{"compound": "CsNb18C9O6", "space_group": "P-31m, No. 162", "method": "r2SCAN", "density [g/cm³]": 6.62, "energy above competing phases [meV/atom]": 15, "cohesive energy [eV/atom]": 7.16, "states at Fermi level [per eV per atom]": 0.30}
{"compound": "Er3Co2Ge3", "space_group": "Cmcm, No. 63", "method": "r2SCAN", "formation energy [eV/atom]": -0.75}
{"compound": "4H-SnS2", "space_group": "P63mc", "method": "HSE06+D3", "calculated band gap [eV]": 2.00, "measured": "band gap = 2.22 eV (4-layer polytype, optical absorption)"}
{"compound": "Y2CdSe4(001) surface", "space_group": "Cmc2_1, No. 36", "method": "r2SCAN+rVV10", "remark": "may be polar", "surface energy [J/m2]": 0.74}
{"compound": "Ti2CSe2", "space_group": "P-3m1, No. 164", "method": "r2SCAN", "formation energy [eV/atom]": -1.06}
{"compound": "CrSiTeO8", "space_group": "P2_1/c, No. 14", "method": "HSE06", "calculated band gap [eV]": 3.62}
{"compound": "half-Heusler ThNiSn", "method": "r2SCAN", "density [g/cm³]": 9.63, "energy above competing phases [meV/atom]": -107, "cohesive energy [eV/atom]": 5.35}
{"compound": "Mn2Cu2Sn3(001) surface", "space_group": "Pnma, No. 62", "method": "RPBE", "remark": "on (001), next to Cu and Mn", "energy of H2's fragments side by side in RPBE [eV]": 0.01}
{"compound": "Rb4Mo14N21", "space_group": "P-6, No. 174", "method": "r2SCAN", "volume [Å³/atom]": 12.8}
{"compound": "Fe2Pd", "space_group": "Fd-3m, No. 227", "method": "r2SCAN", "density [g/cm³]": 9.25, "energy above competing phases [meV/atom]": 73, "cohesive energy [eV/atom]": 4.49, "states at Fermi level [per eV per atom]": 0.48}
{"compound": "BaYCuSe3", "space_group": "Cmcm, No. 63", "method": "r2SCAN", "change of the gap with temperature near 300 K at a fixed lattice, with r2SCAN's phonons [meV/K]": -0.262}
{"compound": "ZnBeAlPN4", "space_group": "Pc", "method": "r2SCAN", "electronic permittivity by r2SCAN": 4.55}